Simulation summary

With r2SCAN, we obtain for Zr$_{6}$CdGa [No. 200] a ρ of 7.071 g/cm³, a mean NN distance of 2.844 Å, a unit-cell parameter a of 5.554 Å and a mean distance d$_{avg}$ of the 12 nearest atoms from the Cd site of 3.109 Å.
Calculations on Ba$_{2}$Ta$_{2}$O$_{7}$ [No. 74] (sheared by +2.4% between the [001] and [010] axes) with GW (G₀W₀@HSE06) yield a theoretical band-gap energy of 4.91 eV.
With r2SCAN, we obtain for SrCu$_{3}$Zn$_{2}$ [No. 191] an atomic volume of 16.6 Å^3/atom.
Calculations on cubic indium nitride (uniaxial strain ∥ [110]: +2%, transverse dimensions constant) with LDA yield an E(ε) − E(0) of 4.090 meV/atom and a uniaxial stress σ (positive in tension) of 4.635 GPa.
Calculations on Ba$_{2}$YO$_{4}$ [No. 139] with SevenNet-0 (machine-learned potential) yield an elastic stiffness c44 of 33.79 GPa, a ν$_{VRH}$ of 0.288, a longitudinal sound velocity v$_{l}$ (polycrystalline) of 5.046 km/s, a polycrystalline transverse sound velocity of 2.753 km/s and an elastic-constant Debye temperature T$_{D}$ of 342.4 K.
With r2SCAN, we obtain for SrRuTeO6 [P312] (-2.4% uniaxial strain along [0001]) an atomic volume of 13.9 Å^3/atom.
With PET-MAD-S 1.6 (machine-learned potential), we obtain for MgAl2O4 spinel [Fd-3m] an atomic volume of 9.4 Å^3/atom. When it is measured, the volume is 9.45 Å³/atom (diffraction).
Calculations on Li$_{2}$MgZnN$_{2}$ [No. 160] with r2SCAN yield an electron effective mass of 0.22 m_e.